First-principles data

We ran WC on SrAuP (P6₃/mmc) and found that its C44 is 33.30 GPa, its Poisson's ratio (Voigt–Reuss–Hill average) is 0.256, its polycrystalline longitudinal sound velocity is 4.080 km s⁻¹, its S-wave velocity of the polycrystalline material is 2.336 km s⁻¹ and its Debye characteristic temperature from elastic data is 272.8 K.
When Ta₆TiRu (I4/mmm) is calculated with PET-MAD-S 1.6 (machine-learned potential), the bulk elastic modulus is 154 GPa.
We ran DFT-HSE06 on In₂Al₅Sb₆As (R3m) (ε_biax = -3% in the (0001) plane) and found that its (0001) out-of-plane strain is 1.697 %.
We ran DFT-r2SCAN on B₄N₂AsSb (P-4m2) and found that its mass density is 5.305 g cm⁻³, its avg. NN distance rNN is 1.825 Å, its unit cell dimension a is 3.070 Å, its c-axis length is 8.901 Å and its mean B-site bond distance (CN = 2) is 1.742 Å.
We ran DFT-PBEsol on RhCo2Ni2Al5 (P4/mmm) and found that its C33 is 257.0 GPa, its C44 is 133.3 GPa, its Poisson's ratio (Voigt–Reuss–Hill average) is 0.282, its polycrystalline longitudinal sound velocity is 6.909 km s⁻¹, its S-wave velocity of the polycrystalline material is 3.809 km s⁻¹ and its Debye characteristic temperature from elastic data is 554.4 K.
When Ta₃Ru₄Ti (I4/mmm) is calculated with WC, the calculated bandgap energy is 0.00 eV.
When ZnNi5 (P-62m) is calculated with MACE-MPA-0 (machine-learned potential), the volume is 11.3 Å³ per atom.
We ran DFT-HSE06 on WCr₂PtC (P4/mmm) (ε_biax = +1% in the (001) plane) and found that its net spin moment is 0.05 μ_B/atom.
When FeCo₂InN (P4/mmm) is calculated with DFT-PBEsol, the unit cell dimension a is 3.797 Å, the c-axis length is 3.808 Å, the mass density is 9.151 g cm⁻³ and the avg. NN distance rNN is 2.057 Å.
We ran DFT-PBEsol on NaBaZnSb (F-43m) (remark: without LO-TO splitting) and found that its highest optical phonon frequency at Γ is 130 cm-1.
We ran vdW-DF-cx on B2 NiTi (at a pressure of 4 GPa) and found that its volume is 12.9 Å³ per atom. Measurements on NiTi (P21/m) at ambient pressure find a volume of 13.70 Å³/atom (diffraction).
When Mg2MnN3 (P-1) (-2% uniaxial strain along [001]) is calculated with DFT-PBEsol, the net spin moment is 0.00 μ_B/atom.
When V₂CoIrSi₂ (P-4m2) (+2% strain along [110], no Poisson relaxation) is calculated with DFT-HSE06, the calculated direct band gap is 1.289 eV, the strain energy is 5.474 meV per atom and the applied uniaxial stress (σ > 0 for tension) is 6.214 GPa.
When Sr2MnNbO6 (Fm-3m) (started as I4/mmm) is calculated with DFT-r2SCAN, the optical reflectivity at a wavelength of 589 nm is 8.745 %, the absorption index k at 589 nm is 0.045, the refractive index n (λ = 193 nm) is 1.382 and the absorption index k at 193 nm is 1.052.
When Co₃Ge₂S₂ (R-3m) (shear strain of +2.25% between the [0001] and [1-100] directions) is calculated with MACE-MPA-0 (machine-learned potential), the strain energy is 1.601 meV per atom and the σ_shear is 1.604 GPa.
When Re₂CrMn₃ (R-3m) is calculated with DFT-HSE06, the volume is 11.6 Å³ per atom.
We ran rev-vdW-DF2 on ordered W₀.₅Mo₀.₅Se₀.₇₅Te₁.₂₅ (P3m1) and found that its volume is 23.5 Å³ per atom.
We ran MACE-MPA-0 (machine-learned potential) on RbNaCdTe₂ (P2/c) and found that its E − E(I-4m2 ordering) is -15.19 meV per atom.
When ordered Sn₀.₆₂₅Si₀.₃₇₅ (P-4m2) (shear strain of +3.38% between the [110] and [001] directions) is calculated with DFT-HSE06, the density of electronic states g(E) within roughly 0.2 eV on either side of the Fermi level is 0.028 states/eV per atom.
When Sc2AuGa3 (P3m1) is calculated with DFT-r2SCAN, the volume is 18.4 Å³ per atom.
We ran DFT (LDA) on BaReF₆ (R-3) and found that its maximum site-projected spin moment is 2.437 Bohr magnetons.
We ran GW (G0W0 from HSE06) on In₂Ga₃AlAs₆ (C222) (ε_biax = -1.5% in the (001) plane) and found that its calculated direct band gap is 1.380 eV.
When CaOF (C2/m) (ε_biax = +2.4% in the (001) plane) is calculated with r2SCAN+rVV10 (remark: doubtful), the harmonic mean of the directional hole effective masses is 7.614 m_0.
When ordered GeS₀.₅Te₁.₅ (P-3m1) is calculated with SOGGA, the density of electronic states g(E) within roughly 0.4 eV on either side of the Fermi level is 0.536 states/eV per atom.
When C₄H₉NO₂Se (P-1) (+1% strain along [010], no Poisson relaxation) is calculated with r2SCAN+D3(BJ), the calculated bandgap energy is 4.24 eV.
We ran DFT (LDA) on POI3 (Pmn21) (remark: doubtful: the differences between the cells may be largely numerical noise or rounding) and found that its calculated bandgap energy is 2.01 eV.
We ran PBEsol+DMFT on CuAlF₆ (P-3) and found that its maximum long-time d-shell magnetic moment in the paramagnetic phase is 1.797 Bohr magnetons and its largest instantaneous d-shell magnetic moment is 1.845 Bohr magnetons.
When molybdenum monoboride (I4₁/amd) (+1% uniaxial deformation along [001]) is calculated with DFT-r2SCAN, the unit cell dimension a is 3.108 Å, the c-axis length is 17.14 Å, the mass density is 8.569 g cm⁻³, the avg. NN distance rNN is 2.088 Å, the shortest B–neighbor distance in the first coordination shell is 1.864 Å and the distance from B to its farthest first-shell neighbor is 1.864 Å. Experiment gives unstrained MoB (α, MoB type, I41/amd) a = 3.11, c = 16.97 Å. Experiment gives unstrained MoB (α, tetragonal, I41/amd) a density of 8.77 g/cm³.
We ran rev-vdW-DF2 on Ti3VS3Se5 (P3m1) (+1.5% uniaxial strain along [1-100]) and found that its volume is 20.4 Å³ per atom.
When Al₂GeSe (I-42d) (ε_biax = -1.6% in the (001) plane) is calculated with DFT-r2SCAN, the harmonic mean of the directional hole effective masses is 0.475 m_0, the strain energy is 4.076 meV per atom and the mean in-plane stress σ∥ (positive = tensile) is -1.717 GPa.
When MgIrSn₂ (Cmcm) is calculated with MS-PBEl, the density of electronic states g(E) within roughly 0.2 eV on either side of the Fermi level is 0.279 states/eV per atom.
We ran DFT-HSE06 on VCu₇ (Fm-3m) and found that its volume is 12.6 Å³ per atom.